## CrPt2LiO4 in P4/nmm
r2SCAN meta-GGA results
largest local magnetic moment (spin contribution): 3.300 μ_B

## FeVSb in F-43m
MACE-MPA-0+D3(BJ) (machine-learned potential) results
volume: 15.7 Å³ per atom

## Ni3Fe3Sn2 in P-6m2
DFT (PBE) results
net magnetization: 0.91 μ_B/atom

## GeP (germanium phosphide), 2D form, both in-plane lattice constants changed by +1%
r2SCAN meta-GGA results
IP: 5.87 eV

## Ga8CoLu2 in P4/mmm
DFT (PBE) results
unit-cell edge length a: 4.201 angstrom
lattice parameter c: 10.98 angstrom
calculated density: 8.278 g/cm3
⟨dNN⟩: 2.735 angstrom
measured: a = 4.178, c = 10.87 Å (Ho2CoGa8 type)

## BN (boron nitride) in F-43m, uniaxial [111] strain of +1.5%
DFT (PBEsol) results
strain energy per atom: 3.566 meV atom⁻¹
uniaxial normal stress (compression negative): 14.14 GPa

## InTe in Fm-3m, at 1 GPa
DFT (PBEsol) results
density of states N(E) averaged over approximately EF ± 0.2 eV: 0.438 states/eV per atom
average Fermi velocity: 10.58 10⁵ m/s

## ordered AlP0.5As0.5 in P-4m2, lattice parameters set to Ga2PAs values
GFN1-xTB (tight binding) results
remark: without LO-TO splitting
highest Γ-point phonon frequency: 364 cm⁻¹

## GeSi7C8 in R3m
GFN1-xTB (tight binding) results
average electron effective mass: 0.58 m_e

## ordered SnS1.5Se0.5 in P3m1, -1% (0001) biaxial strain
PBEsol+D3(BJ) results
volume: 21.6 Å³ per atom

## SnSiS4 in Fmm2
MACE-MPA-0 (machine-learned potential) results
K0: 16 GPa

## ordered Sr0.5Ca0.5HfO3 in P4/mmm
HSE06@PBE results
theoretical minimum vertical band gap: 5.590 eV

## PdCo in P-6m2
DFT-LDA results
net magnetization: 1.09 μ_B/atom
measured: PdCo (alloy, Fm-3m): saturation moment per atom 1.165 μB (magnetic induction)

## Mg4H2O5 in P-3m1
PET-OMAD-S+D3(BJ) (machine-learned potential) results
volume: 8.3 Å³ per atom

## SrTlCr2F11 in I4/m
r2SCAN meta-GGA results
largest local magnetic moment (spin contribution): 2.880 μ_B

## LaBiFe2O6 in R3, spins alternating (0001) planes
DFT (PBEsol) results
net magnetization: 0.00 μ_B/atom

## Co3PdGeSi3 in R3
DFT (PBEsol) results
density of states N(E) averaged over approximately EF ± 0.2 eV: 0.427 states/eV per atom

## ordered Sn0.5Si0.125Ge0.375 in P3m1, under biaxial strain of +3% in the (0001) plane, other dimensions fixed
LAK results
density of states N(E) averaged over approximately EF ± 0.2 eV: 0.072 states/eV per atom

## ordered CdS0.25Se0.5Te0.25 in P3m1, -0.75% (0001) biaxial strain
r2SCAN meta-GGA results
volume: 29.3 Å³ per atom

## ordered ZnSe0.5Te0.5 in P3m1
GLLB-SC results
average electron effective mass: 0.11 m_e

## GaIn2As3 in I-4m2, lattice parameters set to In2GaP3 values
DFT (PBEsol) results
theoretical minimum vertical band gap: 0.338 eV

## Zr5HfN6 in C2/m, shear strain of +3% between the [010] and [001] directions
MACE-MPA-0 (machine-learned potential) results
strain energy per atom: 4.367 meV atom⁻¹
stress in shear: 3.853 GPa

## TaCuTe3 in Amm2
DFT (PBEsol) results
calculated density: 8.598 g/cm3
⟨dNN⟩: 2.641 angstrom
unit-cell edge length a: 4.104 angstrom
b-axis lattice constant: 8.785 angstrom
lattice parameter c: 6.720 angstrom
first-shell ⟨d⟩ at the Te site: 3.078 angstrom

## ordered Cd0.25Zn0.75Te in P-43m
r2SCAN0 results
theoretical bandgap: 2.97 eV

## Ti2ZrSi2Ge in Cmmm, at a pressure of 15 GPa
DFT (PBE) results
density of states N(E) averaged over approximately EF ± 0.2 eV: 0.497 states/eV per atom

## ordered In0.5Ga0.5N in Cm, uniaxial [010] strain of -1%
DFT (PBEsol) results
remark: doubtful: the gap is so narrow that the bands may be inverted
average electron effective mass: 0.06 m_e

## BaCaZr2O6 in Cmmm
SevenNet-l3i5 (machine-learned potential) results
volume: 14.7 Å³ per atom

## NbHfC2 in P4/mmm
r2SCAN meta-GGA results
volume: 11.8 Å³ per atom

## AlRu2Ti in P4/mmm, uniaxial [001] strain of +1%
SevenNet-0 (machine-learned potential) results
strain energy per atom: 0.568 meV atom⁻¹
uniaxial normal stress (compression negative): 1.333 GPa

## Pb7S5Te2 in C2/m, uniaxial [010] strain of -0.75%
DFT (PBEsol) results
volume: 27.7 Å³ per atom

## SiO2 in P6222, -3% biaxial strain in the (10-10) plane
non-SCC DFTB (tight binding) results
strain energy per atom: 15.99 meV atom⁻¹
average of the two in-plane principal stresses (tension taken as positive): -6.574 GPa

## wurtzite lithium chloride, at a pressure of 4 GPa
DFT (PBE) results
theoretical bandgap: 6.37 eV
measured: LiCl (Fm-3m) at ambient pressure: band gap 9.4 eV